According to DFT (PBEsol), Ba2Cd6BiSb (Amm2) (remark: without LO-TO splitting) has an ω_max(Γ) of 161 cm⁻¹.
At the DFT (r2SCAN) level, MgTiCu4 (F-43m) (remark: without LO-TO splitting) shows an ω_max(Γ) of 340 cm⁻¹.
At the rVV10 level, WSTe (R3m) ((0001) plane strained biaxially by +2%, remaining dimensions unchanged) (remark: without LO-TO splitting) shows an ω_max(Γ) of 367 cm⁻¹.
At the DFT (r2SCAN) level, Bi2O2S (P-3m1) (+2% biaxial strain in the (0001) plane, other dimensions held) (remark: without LO-TO splitting) shows an ω_max(Γ) of 383 cm⁻¹.
According to PET-OMAD-S (machine-learned potential), RhNiSi4 (R-3m) (remark: without LO-TO splitting) has an ω_max(Γ) of 391 cm⁻¹.
According to GFN1-xTB (tight binding), Ga2AlP2As (P-3m1) (at p = 6 GPa) (remark: without LO-TO splitting) has an ω_max(Γ) of 264 cm⁻¹.
According to hybrid DFT (HSE06), NiTi (P21/m) (+3.6% shear strain between [100] and [010]) (remark: without LO-TO splitting) has an ω_max(Γ) of 259 cm⁻¹.
At the DFT (PBEsol) level, Mg3Zr4Al (P4/mmm) (remark: without LO-TO splitting) shows an ω_max(Γ) of 274 cm⁻¹.
At the DFT (r2SCAN) level, Pb2Cd2S3Te (Pm) (+3% [010] uniaxial strain) (remark: without LO-TO splitting) shows an ω_max(Γ) of 286 cm⁻¹.
At the DFT (PBEsol) level, Cd6ZnSe3Te4 (R3m) (remark: without LO-TO splitting) shows an ω_max(Γ) of 216 cm⁻¹.
According to DFT (r2SCAN), AgTi4 (I4/mmm) (applied [100]–[001] shear of +4.5%) (remark: without LO-TO splitting) has an ω_max(Γ) of 254 cm⁻¹.
According to optB88-vdW, L10 FePt (+3% [100] uniaxial strain) (remark: without LO-TO splitting) has an ω_max(Γ) of 221 cm⁻¹.
According to r2SCAN+D3(BJ), tetradymite-type Sb2SeTe2 (applied [1-100]–[0001] shear of +4.5%) (remark: without LO-TO splitting) has an ω_max(Γ) of 185 cm⁻¹. Experiment gives unstrained Sb2SeTe2 (rhombohedral tetradymite-type, R-3m) a highest zone-centre phonon of 168 cm⁻¹ (300 K, polarised micro-Raman).
According to rev-vdW-DF2, 2H-SnS2 (P-3m1) (applied [1-100]–[0001] shear of +2.25%) (remark: without LO-TO splitting) has an ω_max(Γ) of 328 cm⁻¹. In the lab, unstrained SnS2 (P-3m1) shows a highest zone-centre phonon of 339 cm⁻¹ (single crystal, room-temperature far-infrared reflectivity).
At the DFT (LDA) level, CaPbSO6 (P312) (remark: without LO-TO splitting) shows an ω_max(Γ) of 721 cm⁻¹.
At the HSE06+D3(BJ) level, VOCl2Br (C2/m) (remark: without LO-TO splitting) shows an ω_max(Γ) of 441 cm⁻¹.